Bi2S3 in R-3m, at 2 GPa by GGA-PBEsol -> volume 22 A^3/atom [measured: Bi2S3 (Pnma) at ambient pressure: volume = 25.36 Å³/atom (diffraction)]
NaCl-type SnTe, +1.5% uniaxial strain along [111] by TM -> volume 31 A^3/atom [measured: unstrained SnTe (Fm-3m): volume = 31.11 Å³/atom (diffraction)]
CaTaNO2 in P4mm by HISS+SOC -> volume 13 A^3/atom
C₁₄H₁₄B₂N₂O₁₂Pt in P1̄, at 6 GPa by r2SCAN+D3(BJ) -> volume 8 A^3/atom [measured: C14H14B2N2O12Pt (P-1) at ambient pressure: volume = 10.03 Å³/atom (173 K, diffraction)]
brownmillerite-type Sr₂In₂O₅, -1.5% uniaxial strain along [010] by HSE -> volume 16 A^3/atom [measured: unstrained Sr2In2O5 (Ima2): volume = 15.46 Å³/atom (diffraction)]
PdPt₂Ni₄ in C2/m by PET-OMat-S (machine-learned potential) -> volume 13 A^3/atom
BaMgF₄ in Cmcm, +1% uniaxial strain along [010] by GGA-PBEsol -> volume 14 A^3/atom [measured: unstrained BaMgF4 (Cmc21): volume = 14.47 Å³/atom (150 K, diffraction)]
B2 CoGa in Pm3̄m, at 15 GPa by CHGNet 0.3.0 (machine-learned potential) -> volume 11 A^3/atom [measured: CoGa (Pm-3m) at ambient pressure: volume = 11.92 Å³/atom (diffraction)]
Nb2MoWPt2Al10 in Fmm2, at 5 GPa by r²SCAN -> volume 15 A^3/atom
GeBi₂Se₄ in R3̄m by GGA-PBEsol -> volume 25 A^3/atom
In₃ScO₆ in R3̄ by r²SCAN -> volume 13 A^3/atom
Ba₂Au₂Zn in C2/m by PET-OMAD-S (machine-learned potential) -> volume 29 A^3/atom
WSeS in C2/m, C2/m order with 55% unlike pairs by PET-OMAD-S+D3(BJ) (machine-learned potential) -> volume 18 A^3/atom
SrAuBi in R3m by PET-MAD-S 1.6 (machine-learned potential) -> volume 31 A^3/atom [measured: SrAuBi (P63/mmc): volume = 28.80 Å³/atom (diffraction)]
NiAg₄Al₅ in P3m1 by r²SCAN -> volume 16 A^3/atom
TiNb₃S₄Se₄ in P3m1, at 3 GPa by r2SCAN+D3(BJ) -> volume 20 A^3/atom
Ba₂SrCaSe₃S in P1 by GGA-PBEsol -> volume 30 A^3/atom
CuInNiSn₂ in P3m1 by GGA-PBEsol -> volume 19 A^3/atom
C₁₄H₁₂F₁₂I₂N₂ in P1̄, at 4 GPa by DFT-LDA -> volume 9 A^3/atom [measured: C14H12F12I2N2 (P-1) at ambient pressure: volume = 12.08 Å³/atom (90 K, diffraction)]
KNaLiNiO₂ in I4̄m2 by r²SCAN -> volume 15 A^3/atom
SrCoPdO₆ in P3̄1m by GGA-PBEsol -> volume 13 A^3/atom
C14H14Cl2N2OZn in P-1, at 2 GPa by r2SCAN+D3(BJ) -> volume 9 A^3/atom [measured: C14H14Cl2N2OZn (P-1) at ambient pressure: volume = 11.29 Å³/atom (293 K, diffraction)]
ordered PbS₀.₅Te₀.₅ in C2/m by GGA-PBEsol (remark: doubtful: it relaxed to a cell whose proportions differ from the given one's by over 8%) -> volume 29 A^3/atom
Zr₅In₃ in Cmmm by r²SCAN -> volume 22 A^3/atom